Computed values

According to GW (G0W0@HSE06), hexagonal lithium peroxide (P63/mmc) (ε_biax = -3% in the (10-10) plane) has a theoretical lowest direct band-gap energy E_dir of 6.974 eV. When unstrained LiO (P63/mmc) is measured, the optical gap is 3.0 eV (powder, 295 K, UV/Vis diffuse reflectance).

At the WC level, B2SbAs (Cm) (+3% axial strain in the [100] direction) shows a theoretical lowest direct band-gap energy E_dir of 0.497 eV.

According to B1WC, CaZrTi2O7 (C2) has a theoretical lowest direct band-gap energy E_dir of 5.399 eV.

At the DFT-HSE06 level, brownmillerite barium indate shows a theoretical lowest direct band-gap energy E_dir of 2.196 eV and a median of the energy distribution of optical transitions of 9.246 eV. When it is measured, the optical gap is 2.94 eV (at an unstated temperature, by diffuse reflectance spectroscopy, on a polycrystal).

At the M11-L level, LiVSe2 (R3m) (ε_biax = +1.5% in the (0001) plane) shows a theoretical lowest direct band-gap energy E_dir of 0.394 eV.

At the evGW0@PBEsol level, Sn3Si2GeN8 (Cm) (at 5 gigapascals) shows a theoretical lowest direct band-gap energy E_dir of 2.289 eV.

At the HSEsol level, Sr2CaPBi (P4/mmm) (at 6 gigapascals) shows a theoretical lowest direct band-gap energy E_dir of 0.462 eV.

According to DD-RSH-CAM, CH2ClI (Pna21) has a theoretical lowest direct band-gap energy E_dir of 6.420 eV.